PET-OMat-S (machine-learned potential) gives Co2MoVAs4 (space group P-6m2) a volume of 14.9 Å³/atom.
GGA-PBEsol predicts that FeB-type TiSi has a volume of 14.5 Å³/atom.
Experiment gives CO2 (Pa-3) a volume of 14.82 Å³/atom (150 K, diffraction). PW91 predicts that CO2 (space group P6222) has a volume of 8.3 Å³/atom.
PBE+D4 gives InAlSb2 (space group P-4m2) (+2.4% uniaxial strain along [001]) a volume of 32.1 Å³/atom.
vdW-DF-cx predicts that MgBe2As2 (space group P-3m1) has a volume of 16.1 Å³/atom.
optB88-vdW predicts that Nb3MoSi8 (space group P2/m) has a volume of 14.8 Å³/atom.
CHGNet 0.3.0 (machine-learned potential) predicts that RhCo (space group R-3m) (+3% isotropic strain within the (0001) plane) has a volume of 13.1 Å³/atom.
GFN1-xTB (tight binding) predicts that W3MoS8 (space group Pmm2) (+1.6% isotropic strain within the (010) plane) has a volume of 17.6 Å³/atom.
PET-OMat-S (machine-learned potential) predicts that FeCd13 (space group C2/m) (uniaxial strain ∥ [010]: +3%) has a volume of 22.0 Å³/atom.
rSCAN predicts that Mg3Bi (space group Pm-3m) has a volume of 24.1 Å³/atom.
GGA-PBEsol predicts that MgAl (space group R-3m) (uniaxial strain ∥ [1-100]: +0.5%) has a volume of 19.2 Å³/atom.
GGA-PBEsol predicts that In2Al2PSb3 (space group Pmm2) has a volume of 29.3 Å³/atom.